Relaxed structures from a DFT study of P on O's site in GeO2 (P42/mnm)

They can include metastable forms and reference structures, such as a clean host or a free molecule. Learned potentials proposed many of the starting structures, and made any amorphous part.

A periodic cell (Ge32O63P, charge +7), relaxed in DD-RSH-CAM with forces of up to 0.19 eV/Å left:
96
Lattice="0 8.8233 -5.7402 8.8233 0 -5.7402 -8.8233 0 -5.7402" pbc="T T T"
O 0.964 7.974 -15.863
O -1.285 7.457 -14.387
O 1.382 5.74 -14.307
O -3.49 7.925 -12.982
O 0.89 3.52 -12.874
O -0.807 5.258 -12.925
Ge -2.116 6.594 -12.906
Ge 2.2 6.614 -12.886
O 0.872 7.992 -12.931
O 5.4 7.95 -12.788
O -1.35 3.098 -11.47
Ge -4.362 4.408 -11.465
Ge 4.448 4.431 -11.457
Ge 0.013 4.455 -11.5
O -3.027 5.81 -11.454
O 1.353 5.772 -11.464
O 3.045 7.434 -11.457
O -1.351 7.512 -11.459
O 3.084 2.974 -11.406
P -7.247 8.518 -11.414
Ge 4.283 8.724 -11.418
O -5.836 7.857 -11.301
O 5.327 7.997 -10.061
O -0.868 0.929 -9.992
Ge -2.204 2.4 -9.954
O -3.541 3.59 -10.028
O 0.781 3.586 -10.042
O 5.297 3.555 -10.039
O 3.56 5.235 -10.027
O -5.167 5.272 -10.029
O -0.821 5.26 -10.03
Ge 6.662 6.47 -9.998
Ge -2.068 6.558 -10.042
Ge 2.192 6.62 -10.039
O 0.861 7.992 -10.009
O -3.7 8.17 -10.043
Ge 2.109 2.497 -9.948
Ge -6.501 6.427 -9.913
O 1.457 1.335 -8.675
Ge -4.35 0.02 -8.641
Ge -0.021 0.03 -8.568
O -3.026 1.409 -8.6
O 5.75 1.398 -8.598
O 3.137 3.029 -8.59
O -5.713 3.067 -8.627
O -1.325 3.127 -8.56
Ge -8.763 4.384 -8.604
Ge -4.377 4.414 -8.559
Ge -0.013 4.429 -8.564
Ge 4.481 4.424 -8.633
O 1.329 5.727 -8.639
O 5.822 5.739 -8.583
O -3.036 5.8 -8.627
O 3.064 7.418 -8.582
O -5.717 7.469 -8.578
O -1.314 7.49 -8.568
Ge -4.222 8.73 -8.428
Ge 2.262 6.371 -7.291
O -5.18 0.846 -7.161
O 3.631 0.803 -7.151
O -0.825 0.886 -7.17
Ge -6.516 2.284 -7.219
Ge -2.17 2.25 -7.163
Ge 6.621 2.397 -7.234
O -3.54 3.57 -7.152
O 0.914 3.57 -7.172
O 5.281 3.583 -7.16
O 3.649 5.264 -7.166
Ge -2.177 6.476 -7.18
Ge 2.259 2.191 -7.145
O -5.252 5.253 -7.146
O -0.779 5.277 -7.128
O 1.039 7.992 -6.995
Ge -4.102 0.026 -5.895
Ge 0.039 0.023 -5.737
Ge 7.338 0.222 -5.721
O -7.273 1.211 -5.653
O 1.407 1.343 -5.739
O 5.91 1.291 -5.722
O -3.027 1.415 -5.731
O 3.121 3.048 -5.735
O -1.323 3.064 -5.732
Ge 0.031 4.331 -5.717
O -3.025 5.722 -5.715
O 1.534 5.798 -5.723
O -1.32 7.357 -5.714
O 3.578 0.841 -4.289
O -0.838 0.891 -4.309
Ge -2.166 2.238 -4.297
Ge 2.24 2.204 -4.31
O 0.92 3.552 -4.293
O -0.756 5.252 -4.309
Ge -0.013 0.081 -2.91
O -1.314 3.096 -2.889
O 1.393 1.343 -2.812
O -0.885 0.909 -1.462

A periodic cell (Ge32O63P, charge +6, net moment 1 μB), relaxed in DD-RSH-CAM:
96
Lattice="0 8.8233 -5.7402 8.8233 0 -5.7402 -8.8233 0 -5.7402" pbc="T T T"
O 0.951 7.964 -15.866
O -1.3 7.474 -14.378
O 1.383 5.733 -14.306
O 0.883 3.519 -12.869
O -0.812 5.266 -12.928
Ge -2.142 6.628 -12.891
Ge 2.209 6.618 -12.89
O -3.522 7.982 -12.904
O 0.885 7.99 -12.939
O 5.378 7.963 -12.813
O -1.362 3.101 -11.469
Ge -4.347 4.406 -11.469
Ge 4.443 4.429 -11.458
Ge 0.002 4.472 -11.492
O -3.014 5.78 -11.469
O 1.36 5.777 -11.464
O 3.05 7.439 -11.459
O -1.317 7.5 -11.471
O 3.07 2.999 -11.423
O -5.906 7.707 -11.39
P -7.269 8.491 -11.428
Ge 4.288 8.736 -11.428
O 5.327 7.997 -10.053
O -0.868 0.932 -9.994
Ge 2.136 2.461 -9.959
O -3.543 3.582 -10.028
O 0.796 3.579 -10.048
O 5.302 3.567 -10.039
O 3.562 5.243 -10.027
O -5.162 5.267 -10.037
O -0.827 5.28 -10.026
Ge 6.648 6.481 -9.989
Ge -2.123 6.614 -10.039
Ge 2.198 6.625 -10.033
O -3.525 7.993 -10.016
O 0.873 7.99 -10.008
Ge -2.202 2.399 -9.949
Ge -6.513 6.397 -9.927
O 1.449 1.332 -8.673
Ge -4.351 0.027 -8.605
Ge -0.013 0.035 -8.57
O -3.016 1.413 -8.592
O 5.768 1.397 -8.618
O 3.131 3.038 -8.59
O -5.719 3.086 -8.637
O -1.322 3.135 -8.562
Ge -8.77 4.389 -8.596
Ge -4.366 4.415 -8.556
Ge -0.006 4.441 -8.574
Ge 4.472 4.424 -8.635
O 1.344 5.734 -8.628
O -3.021 5.764 -8.607
O 5.801 5.76 -8.571
O 3.069 7.426 -8.574
O -5.723 7.458 -8.611
O -1.29 7.48 -8.542
Ge -4.24 8.744 -8.497
Ge 2.28 6.387 -7.271
O 3.626 0.811 -7.159
O -5.214 0.88 -7.181
O -0.804 0.893 -7.171
Ge -6.509 2.282 -7.233
Ge -2.148 2.254 -7.162
Ge 6.622 2.392 -7.241
O 0.911 3.563 -7.184
O 5.276 3.573 -7.17
O -5.25 5.256 -7.151
O 3.644 5.255 -7.16
Ge -2.179 6.483 -7.179
Ge 2.259 2.189 -7.147
O -3.543 3.562 -7.144
O -0.78 5.278 -7.127
O 0.988 7.992 -7.009
Ge -4.166 0.113 -5.765
Ge 0.041 0.013 -5.736
Ge 7.332 0.226 -5.719
O -7.267 1.182 -5.658
O 1.408 1.34 -5.739
O 5.902 1.292 -5.723
O -2.962 1.42 -5.73
O -1.301 3.085 -5.733
O 3.122 3.052 -5.736
Ge 0.054 4.355 -5.721
O -3.03 5.728 -5.712
O 1.491 5.749 -5.725
O -1.335 7.363 -5.708
O 3.584 0.846 -4.287
O -0.824 0.888 -4.305
Ge 2.238 2.204 -4.314
Ge -2.144 2.252 -4.305
O 0.914 3.555 -4.288
O -0.769 5.259 -4.299
Ge -0.01 0.066 -2.901
O -1.314 3.103 -2.889
O 1.384 1.348 -2.821
O -0.89 0.921 -1.46
